DFT results

Ge$_{7}$Sn (P$\bar{4}$3m, No. 215) by DFT-LDA => ΔE$_{f}$ 0.03 eV atom⁻¹
orthorhombic tridymite (SiO2) (C2221), +1.6% biaxial strain in the (010) plane by MACE-MPA-0 (machine-learned potential) => atomic volume 16.2 Å3/atom; vs experiment: unstrained SiO2 (C2221): volume 15.08 Å³/atom (diffraction)
Sn3PtS6Se2 (P3m1) by rev-vdW-DF2 => ΔE$_{f}$ -0.45 eV atom⁻¹
Mg6SnSiNF (F-43m) by LDA+SOC => ΔE$_{f}$ -0.80 eV atom⁻¹
Rh$_{4}$NiCu (P3m1, No. 156) by PET-OMat-S (machine-learned potential) => single-crystal elastic constant C44 62.46 GPa, Poisson's ratio from the Hill-averaged bulk and shear moduli 0.321, longitudinal wave velocity of the polycrystalline aggregate 5.410 km s⁻¹, transverse wave speed c$_{T}$ in a polycrystalline solid 2.780 km s⁻¹, Θ$_{D}$ (elastic) 390.5 K
MgZn$_{2}$O$_{3}$ (P$\bar{3}$m1, No. 164), +1.6% equibiaxial strain in (0001) by PBEsol+U => theoretical energy gap 2.24 eV; vs experiment: MgZn2O3 (alloy, P63mc): band gap 3.99 eV (film, optical transmission)
C$_{10}$H$_{6}$O$_{6}$ (C2/c, No. 15), P = 4.5 GPa by rVV10 => lowest Γ-point phonon frequency excluding acoustic modes (imaginary reported as negative) 77.96 1/cm
Ir3Co (I4/mmm), -2% uniaxial strain along [001] by r2SCAN meta-GGA => magnetic moment 0.66 μB per atom
BaIrGa2 (P63/mmc) by SevenNet-0 (machine-learned potential) => lowest Γ-point phonon frequency excluding acoustic modes (imaginary reported as negative) 24.50 1/cm
Y$_{6}$Cu$_{4}$AgAu (I4/mmm, No. 139) by GAM => DOS near E$_{F}$ (about ±0.4 eV) 0.939 states/eV per atom
titanium orthosilicate (I4$_{1}$/a, No. 88), +4.5% axial strain along [110] at fixed cross-section by HSE06 hybrid DFT => theoretical minimum direct energy gap 3.931 eV
CsCoS$_{2}$ (R3m, No. 160) by MACE-MPA-0 (machine-learned potential) => ΔE$_{f}$ -0.47 eV atom⁻¹
CsNiRhCl$_{6}$ (P$\bar{3}$1m, No. 162) by rev-vdW-DF2 => maximum local spin moment 1.229 μB
MnFe4Pd2Ni (P4/mmm), +2.4% uniaxial strain along [100] by DFT (PBEsol) => atomic volume 12.5 Å3/atom
In$_{5}$PAs$_{4}$ (I4/mmm, No. 139) by PET-OMat-S (machine-learned potential) => lowest Γ-point phonon frequency excluding acoustic modes (imaginary reported as negative) -27.38 1/cm
Ti2ReIr2CoAl2 (P-4m2) by HSE06 hybrid DFT => DOS near E$_{F}$ (about ±0.2 eV) 0.309 states/eV per atom, spin polarization around the Fermi energy 2.23 %, maximum local spin moment 1.600 μB
Cs2KTbCl6 (P4/mmm), P4/mmm order with 67% unlike pairs by TASK => magnetic moment 0.60 μB per atom
YRu3AlSn (P63/mmc), +3.6% biaxial strain in the (0001) plane by DFT (PBEsol) => DOS near E$_{F}$ (about ±0.4 eV) 1.121 states/eV per atom, E$_{strain}$ 33.18 meV/atom, mean biaxial stress (tension positive) 7.902 GPa
Ga$_{4}$BPAs$_{4}$ (Imm2, No. 44), (100) plane strained biaxially by +2%, remaining dimensions unchanged by GFN1-xTB (tight binding) => E$_{strain}$ 8.780 meV/atom, mean biaxial stress (tension positive) 3.119 GPa
A15 Mo$_{3}$Pt (Pm$\bar{3}$n, No. 223), -2% equibiaxial strain in (001) by MEAM (force field) => E$_{strain}$ 23.24 meV/atom, mean biaxial stress (tension positive) -13.36 GPa
cesium tetrafluoroaurate(III) (P4/mmm, No. 123) by r2SCAN meta-GGA => theoretical density 5.717 g/cm³, mean NN distance 2.248 Å, lattice parameter a 4.285 Å, cell length c 6.421 Å, average distance from the Au site to its 6 nearest neighbors 2.087 Å
InBi3STe5 (Cm) by DD-r2SCANH => theoretical energy gap 1.38 eV
gallium(III) antimonide-I by DFT (PBEsol) => bulk modulus 52 GPa; vs experiment: bulk modulus 57 GPa (zincblende)
disodium hexafluoroiridate (P$\bar{3}$1m, No. 162) by vdW-DF-cx => magnetic moment 0.11 μB per atom